We ran r2SCAN+rVV10 on CsInF3 [Fm-3m] and found that its E_form is -2.77 eV/atom.

We ran r2SCAN on YbMnB4 [P6/mmm] and found that its volume per atom is 9.4 Å³ per atom.

We ran PBE on Cu3Au-type HfPt3 and found that its shear elastic modulus is 110.5 GPa and its Young's modulus of elasticity is 286 GPa.

When NaAgAl2S4 [Pc] is calculated with PBE, the mass per unit volume is 2.87 g/cm³, the E_hull (compound itself excluded from the hull) is -14 meV/atom and the cohesive energy (E_coh) is 3.83 eV/atom.

We ran r2SCAN+U+rVV10 on Ni7O8 [P4/mmm] and found that its E_form is -1.09 eV/atom.

We ran r2SCAN+U on Co2Si5O12 [P222] and found that its net magnetization is 0.00 μ_B/atom.

When Pd2CdZn [I4/mmm] (non-spin-polarized) is calculated with r2SCAN, the theoretical energy band gap is 0.00 eV.

When Si4BiAs5 [P-3m1] is calculated with HSE06, the theoretical Eg^dir is 0.91 eV.

When ThTe3 [P21/m] is calculated with vdW-DF-cx, the volume per atom is 34.2 Å³ per atom.

We ran r2SCAN+rVV10 on GeTeSe [I212121] and found that its volume per atom is 30.8 Å³ per atom.

When PaPtGe [Pnma] is calculated with r2SCAN, the mass per unit volume is 13.95 g/cm³, the E_hull (compound itself excluded from the hull) is 26 meV/atom and the cohesive energy (E_coh) is 6.24 eV/atom.

We ran r2SCAN on MnRh2Bi [Fm-3m] and found that its max. atomic moment is 4.18 Bohr magnetons, its saturation magnetization is 1.02 T, its spin polarization ratio at the Fermi energy (absolute value) is 13 % and its energy of the lowest non-ferromagnetic order relative to the ferromagnetic state is 51 meV per magnetic atom.

When MnF3 [Immm] is calculated with r2SCAN+U, the volume per atom is 12.3 Å³ per atom. Experiment gives MnF3 (C2/c) a volume of 12.55 Å³/atom (diffraction).

When SrFe2O4 [Pmna] is calculated with r2SCAN+U, the net magnetization is 0.00 μ_B/atom.

We ran HSE06 on CdZnV4O8 [I-4] and found that its theoretical energy band gap is 2.83 eV.

When BePt(CN)2 [R3m] (compare: mixture) is calculated with PBEsol against the same mixture, the energy above the competing phase assemblage at the GGA-PBEsol level is 391 meV/atom.

When NaTa2O4Cl3 [I4/mmm] is calculated with r2SCAN+rVV10, the E_form is -2.50 eV/atom.

When KNaCo4As4 [P4/mmm] is calculated with r2SCAN, the shear elastic modulus is 29.4 GPa and the Young's modulus of elasticity is 74.8 GPa.

When Hg3AsSe4I [P31c] is calculated with r2SCAN+D4, the mass per unit volume is 6.96 g/cm³ and the E_hull (compound itself excluded from the hull) is 63 meV/atom.

We ran constrained RPA (on r2SCAN's bands without spin) on AgHF3 [Pnma] (bands: r2scan) and found that its cRPA Hubbard U for the frontier d bands is 4.0 eV, its cRPA U/W ratio of the frontier d bands is 2.52 and its ratio of the intersite electron-transfer energy cost to the hopping-induced orbital broadening is 2.55.

When AgAuP3 [C2/m] is calculated with r2SCAN, the mass per unit volume is 6.84 g/cm³, the E_hull (compound itself excluded from the hull) is -7 meV/atom and the cohesive energy (E_coh) is 3.40 eV/atom.

We ran r2SCAN on NaMn(CN)3 [R-3] and found that its net magnetization is 0.25 μ_B/atom.

We ran HSE06+D3 on Bi2TiO4Cl2 [I4/mmm] and found that its net magnetization is 0.00 μ_B/atom.

When GdZr2B6 [P63/mmc] is calculated with r2SCAN, the E_form is -0.85 eV/atom.